DFT results

Rb₂PbO₆H₆ [#148]
functional: DFT-r2SCAN
E_f: -1.26 eV/atom

RhPd₁₄Pt intermetallic [#38]
functional: DFT-r2SCAN
E_f: 0.02 eV/atom

ordered Ba₀.₅Sr₀.₅NpO₃ [#65]
functional: r2SCAN+U
E_f: -3.40 eV/atom

C₁₉H₁₅N₃ [#2]
functional: r2SCAN+rVV10
E_f: 0.02 eV/atom

Sc₅Si₂Te [#140]
functional: DFT-r2SCAN
E_f: -0.84 eV/atom

FrK₂YbP₂O₈ [#164]
functional: DFT-r2SCAN
E_f: -2.72 eV/atom

tungsten phosphide W₅P₄ [#87]
functional: DFT-r2SCAN
E_f: -0.36 eV/atom

K3PaTi2Te6 [C2/m]
functional: r2SCAN+rVV10
E_f: -1.10 eV/atom

Zr6Pd5Pt [P-1]
functional: DFT-r2SCAN
E_f: -0.69 eV/atom

YAm6O12 [R-3]
functional: DFT-r2SCAN
E_f: -3.27 eV/atom

rubidium indium bromide Rb₂InBr₅ [#107]
functional: r2SCAN+rVV10
E_f: -1.50 eV/atom

Tc₂Ce₂Ge₂C [#12]
functional: DFT-r2SCAN
E_f: -0.63 eV/atom

lithium thallium chromium oxide LiTlCrO₄ [#173]
functional: DFT-r2SCAN
E_f: -1.84 eV/atom

Y₈GeTe₃S₃ [#166]
functional: r2SCAN+rVV10
E_f: -1.71 eV/atom

magnesium aluminum oxide Mg₆AlO₈ [#225]
functional: DFT-r2SCAN
E_f: -2.83 eV/atom

MgTiNi₂Sn₂ intermetallic [#160]
functional: DFT-r2SCAN
E_f: -0.36 eV/atom

NaAgPdF6 [P-31c]
functional: DFT-r2SCAN
E_f: -1.84 eV/atom

Na₃CuCO₇P [#11]
functional: r2SCAN+U
E_f: -2.04 eV/atom

ytterbium zirconium oxide Yb₂Zr₄O₁₁ [#8]
functional: DFT-r2SCAN
E_f: -3.68 eV/atom

La3Cu2Sn3 [Cmcm]
functional: DFT-r2SCAN
E_f: -0.68 eV/atom

SrCuSn₃ intermetallic [#107]
functional: DFT-r2SCAN
E_f: -0.34 eV/atom

Th2Ni17-type Zn₁₇Y₂
functional: DFT-r2SCAN
E_f: -0.28 eV/atom
experimental value: Zn17Y2 (R-3m): formation enthalpy = -0.291 eV/atom (298 K, Zn vapour pressure)

KAuGeS3 [P21/c]
functional: r2SCAN+rVV10
E_f: -0.71 eV/atom

C7H8N2OS [P21/c]
functional: r2SCAN+rVV10
E_f: -0.12 eV/atom

C₁₁H₁₃CrNO₅S [#2]
functional: r2SCAN+rVV10
E_f: -0.31 eV/atom

zirconium oxide Zr₂O [#162]
functional: DFT-r2SCAN
E_f: -1.99 eV/atom

magnesium zirconium nitride MgZr₂N [#160]
functional: DFT-r2SCAN
E_f: -0.96 eV/atom

MgInSn₃ intermetallic [#40]
functional: DFT-r2SCAN
E_f: 0.04 eV/atom

Li2Sc2Pd2PbSn [P-4m2]
functional: DFT-r2SCAN
E_f: -0.75 eV/atom

silver magnesium sulfide AgMg₅S₆ [#12]
functional: DFT-r2SCAN
E_f: -1.34 eV/atom

lanthanum nickel iridium germanide LaNiIrGe₂ [#119]
functional: DFT-r2SCAN
E_f: -0.74 eV/atom

LaPd2PtSi [P4mm]
functional: DFT-r2SCAN
E_f: -1.03 eV/atom